First-principles data

Task: estimate the r2SCAN+rVV10 result for BeAl<sub>2</sub>S<sub>4</sub> (Fd-3m).
Answer: formation enthalpy -1.25 eV atom⁻¹

Task: estimate the r2SCAN+rVV10 result for Ba<sub>3</sub>Nb<sub>8</sub>O<sub>13</sub> (Pmmm) (remark: the magnetic order is undecided).
Answer: largest atomic magnetic moment 0.10 μ_B, saturation magnetization 0.01 T and spin polarization ratio at the Fermi energy (absolute value) 2 %

Q: What does our DFT code (r2SCAN) give for GaSe, doped with 10^16.9 cm⁻³ Zn, grown at 900 °C with anion share 1?
A: The decimal logarithm of the hole number density per cubic centimetre is 16.53, the base-10 logarithm of the equilibrium solubility in cm⁻³ is 18.46 and the supersaturation in energy terms is -0.496 eV.

Task: estimate the GGA-PBE result for SrRuSi (P4/nmm) (NSP calculation).
Answer: crystallographic density D<sub>x</sub> 4.79 g/cm³, cohesive energy per atom 4.89 eV atom⁻¹ and D(E<sub>F</sub>) 0.38 per eV per atom

Task: estimate the r2SCAN meta-GGA result for Mg<sub>2</sub>GaB<sub>3</sub> (P-3m1).
Answer: mean atomic volume 11.7 Å3/atom

Q: What does PET-MAD, on a structure that it relaxed and DFT didn't give for the (001) face of NaSrMgAg (P4/nmm)?
A: The H adsorption energy from a machine-learned potential (structure relaxed with the same potential) is -0.33 eV, the N adsorption energy from a machine-learned potential (structure relaxed with the same potential) is -0.20 eV and the E<sub>ads</sub>(H) − E<sub>ads</sub>(N) (MLIP relaxation and energies) is -0.13 eV.

Task: estimate the r2SCAN meta-GGA result for the (10-10) surface of RuB (P-6m2).
Answer: surface energy σ 2.88 J m-2

Q: What does r2SCAN+rVV10 give for CaMg2Sb2 (P-3m1)?
A: The mean atomic volume is 28.1 Å3/atom.
In the lab, it shows a volume of 28.51 Å³/atom (diffraction).

Task: estimate the r2SCAN meta-GGA result for BaAuSn (Imm2).
Answer: net magnetization 0.00 μB/atom

Task: estimate the r2SCAN meta-GGA result for Ra<sub>3</sub>CoScO<sub>6</sub> (Aea2).
Answer: crystallographic density D<sub>x</sub> 7.58 g/cm³ and cohesive energy per atom 5.38 eV atom⁻¹

Q: What does Quantum ESPRESSO (PBE, equivalent core) give for the H<sub>2</sub>N-Si-Si-H surface dimer (ε = +1.5%)?
A: The N 1s binding energy shift is -0.10 eV, the left-atom Si 2p BE shift is 0.64 eV and the right-atom Si 2p core level shift is 0.19 eV.

Q: What does HSE (33% exact exchange) defect energies in mass action give for a crystal of SnS grown at anion share 1 and a temperature of 500 °C, with sodium doping of 10^19.7 per cm³ (remark: in holes, at the solubility limit)?
A: The log10 of the doping limit in cm⁻³ is 19.78.

Q: What does r2SCAN meta-GGA give for LaIrGa2Ge (I4mm)?
A: The mean atomic volume is 20.1 Å3/atom.

Q: What does the study of a defect (r2SCAN+rVV10, against HSE06's band edges) give for interstitial H in K2Au2ZrTe4 (C222)?
A: The formation energy of the defect with the Fermi level at mid-gap, under growth conditions that favour it is 1.67 eV and the H⁺ interstitial formation energy at the valence band edge is 1.34 eV.

Q: What does r2SCAN+rVV10 give for the (001) face of LaRu<sub>2</sub>Ga<sub>2</sub>B (P4/mmm)?
A: The surface energy σ is 1.63 J m-2.

Q: What does r2SCAN+rVV10 give for the (110) face of PbHfSnO<sub>6</sub> (P4<sub>2</sub>nm)?
A: The semilocal IP is 8.00 eV and the depth of the conduction band minimum below the vacuum level in semilocal DFT is 5.94 eV.